First-principles data

* GaSb in R3m, Si_Ga, under -1.5% of biaxial strain in the (111) plane, 1 in 16: GGA-PBE lattice parameter along the a axis 4.328 angstrom, c-axis length 10.88 angstrom, average distance from the dopant site to its 4 nearest neighbors 2.647 angstrom, volumetric strain based on volume per atom 0.378 %
* Zn2HfSnO6 in R3: r²SCAN lattice parameter along the a axis 5.276 angstrom, c-axis length 14.19 angstrom
* PbFCl-type BaHCl: GGA-PBE lattice parameter along the a axis 4.419 angstrom, c-axis length 7.279 angstrom, mass density 4.059 g cm⁻³, avg. NN distance rNN 2.868 angstrom, closest atom–atom distance 2.674 angstrom [experiment: a = 4.408, c = 7.202 Å (PbFCl type), density = 4.15 g/cm³ (PbFCl type)]
* MnAuSb in F-43m, Cr_Mn, 1 in 8: GGA-PBEsol (remark: not the ground state) lattice parameter along the a axis 6.344 angstrom, average distance from the dopant site to its 4 nearest neighbors 2.786 angstrom, volumetric strain based on volume per atom 0.166 %
* ZrTaNb2N4 in P3m1, under -2.4% of biaxial strain in the (0001) plane: LDA lattice parameter along the a axis 2.909 angstrom
* Li4Br3Cl in Pm-3m, S substituting for Br, 1 in 12: GGA-PBE lattice parameter along the a axis 5.432 angstrom, average distance from the dopant site to its 6 nearest neighbors 2.668 angstrom, volumetric strain based on volume per atom 0.285 %
* B3 TiC, N_C, 1 in 16: GGA-PBEsol lattice parameter along the a axis 4.679 angstrom, average distance from the dopant site to its 4 nearest neighbors 2.000 angstrom, volumetric strain based on volume per atom -0.711 %
* MnSe in P-3m1: GGA-PBEsol lattice parameter along the a axis 3.681 angstrom, c-axis length 6.046 angstrom
* Sn5S2Se3 in C2/m, Sb_S, 1 in 6: GGA-PBE lattice parameter along the a axis 7.409 angstrom, length of lattice vector b 4.233 angstrom, c-axis length 17.64 angstrom, average distance from the dopant site to its 6 nearest neighbors 3.055 angstrom, volumetric strain based on volume per atom 2.538 %
* InGaAlBSb4 in Cm, Pb_Ga, 1 in 4: r²SCAN lattice parameter along the a axis 16.00 angstrom, length of lattice vector b 4.283 angstrom, c-axis length 7.461 angstrom, average distance from the dopant site to its 4 nearest neighbors 2.910 angstrom, volumetric strain based on volume per atom 2.338 %
* Y2InN3 in P-3m1: r²SCAN lattice parameter along the a axis 3.436 angstrom, c-axis length 8.193 angstrom
* Ga4PAs2Sb in P3m1, Se_P, 1 in 4: GGA-PBEsol lattice parameter along the a axis 4.074 angstrom, c-axis length 13.26 angstrom, average distance from the dopant site to its 4 nearest neighbors 2.601 angstrom, volumetric strain based on volume per atom 1.431 %
* MgZnO2 in Pmmn, Na_Mg (site 2 of 2), 12.5% Na: r²SCAN lattice parameter along the a axis 3.010 angstrom, length of lattice vector b 4.232 angstrom, c-axis length 12.05 angstrom, average distance from the dopant site to its 6 nearest neighbors 2.239 angstrom, volumetric strain based on volume per atom 0.790 %
* In2Ga2SSe3 in P3m1, Sn substituting for Ga (next to 1 Ga and 3 Se), 1 in 8: PBE+D3(BJ) lattice parameter along the a axis 3.881 angstrom, c-axis length 16.24 angstrom, average distance from the dopant site to its 4 nearest neighbors 2.668 angstrom, volumetric strain based on volume per atom 0.798 %
* PtSTe in P-3m1: r2SCAN+D3(BJ) lattice parameter along the a axis 3.816 angstrom, c-axis length 9.927 angstrom
* Li2ZrWO6 in R3: GGA-PBE lattice parameter along the a axis 5.223 angstrom, c-axis length 14.03 angstrom
* AgAu in R-3m, Cd_Ag, 1 in 16: GGA-PBEsol lattice parameter along the a axis 2.881 angstrom, c-axis length 14.10 angstrom, average distance from the dopant site to its 12 nearest neighbors 2.895 angstrom, volumetric strain based on volume per atom 0.448 %
* MoPI in P63mc: r2SCAN+rVV10 lattice parameter along the a axis 3.390 angstrom, c-axis length 12.67 angstrom
* B-type Y2O3, N_O (site 5 of 5), 1 in 18: GGA-PBE lattice parameter along the a axis 13.99 angstrom, length of lattice vector b 3.518 angstrom, c-axis length 8.686 angstrom, average distance from the dopant site to its 6 nearest neighbors 2.580 angstrom, volumetric strain based on volume per atom 0.379 %
* Lu2CdS4 in I41/amd, Ti substituting for Lu, 1 in 8: GGA-PBEsol lattice parameter along the a axis 7.695 angstrom, c-axis length 10.86 angstrom, average distance from the dopant site to its 6 nearest neighbors 2.492 angstrom, volumetric strain based on volume per atom -2.153 %
* YGaAlN3 in Cm, Zr substituting for Y (site 1 of 2), 16.7% Zr: GGA-PBE lattice parameter along the a axis 5.835 angstrom, length of lattice vector b 10.28 angstrom, c-axis length 5.183 angstrom, average distance from the dopant site to its 4 nearest neighbors 2.180 angstrom, volumetric strain based on volume per atom -1.000 %
* Mo2S2SeTe in P3m1, Bi_Te, 1 in 4: r2SCAN+D3(BJ) lattice parameter along the a axis 3.295 angstrom, c-axis length 12.92 angstrom, average distance from the dopant site to its 3 nearest neighbors 2.868 angstrom, volumetric strain based on volume per atom 0.063 %
* demicheleite-(Br) (BiSBr) in Pnma: r2SCAN+D3(BJ) lattice parameter along the a axis 8.232 angstrom, length of lattice vector b 4.060 angstrom, c-axis length 9.855 angstrom [experiment: a = 8.155, b = 4.064, c = 9.86 Å (powder X-ray diffraction, on the paper's own axes)]
* PtNiGa2 in P4/mmm: GGA-PBEsol lattice parameter along the a axis 3.016 angstrom, c-axis length 5.851 angstrom, mass density 12.27 g cm⁻³, avg. NN distance rNN 2.553 angstrom, closest atom–atom distance 2.518 angstrom